crystal, space group, case, functional, remark, result, experiment
MgCdS2, P3m1, "(11-20) surface, 8.2 Å film", PBEsol, -, theoretical band gap 2.49 eV, -
B2 PdCu, Pm-3m, "(110) surface, 6.4 Å film", r2SCAN, -, workfunction 5.03 eV, -
orthorhombic molybdenum digermanide, -, -, PET-MAD-S 1.6 (machine-learned potential), -, V/N 15.6 Å^3/atom, volume = 15.65 Å³/atom (diffraction)
Ni6CuInAu4, Pmm2, -, PBEsol, -, N(E) within ~0.4 eV of E_F 0.876 states/eV per atom, -
(010)-oriented orthorhombic NbW3 surface, "Cmmm, No. 65", film thickness 6.7 Å, revPBE, doubtful, N(E) within ~0.2 eV of E_F 0.907 states/eV per atom, -
trigonal SnGe3, "P3m1, No. 156", "Sb substituting for Sn, with 25% antimony", r2SCAN, doubtful, N(E) within ~0.4 eV of E_F 0.215 states/eV per atom, -
rhombohedral YLuO3, "R32, No. 155", -, r2SCAN, -, enthalpy of formation -3.87 eV per atom, -
tetragonal nickel cobalt sulfide, "I41/amd, No. 141", "neutral native Co interstitial, 28-atom supercell", PBEsol, -, N(E) within ~0.4 eV of E_F 0.462 states/eV per atom, -
monoclinic Bi3SbSe2Te4, "Cm, No. 8", -, PET-OMAD-S+D3(BJ) (machine-learned potential), without LO-TO splitting, highest phonon wavenumber at q = 0 (without LO–TO splitting) 162 cm⁻¹, -
monoclinic nickel trialuminide, "C2/m, No. 12", -, r2SCAN, -, N(E) within ~0.2 eV of E_F 0.444 states/eV per atom; average electron speed at the Fermi level 6.758 10⁵ m/s, -
orthorhombic vanadium(III) oxychloride, "Pmmn, No. 59", "two-dimensional crystal, 1-layer slab", r²SCAN+rVV10, -, CBM depth below vacuum 5.43 eV, -
monoclinic WMo2S6, "Cm, No. 8", "two-dimensional crystal, 1-layer slab", CHGNet 0.3.0+D3(BJ) (machine-learned potential), -, energy of cleavage 0.47 J/m², -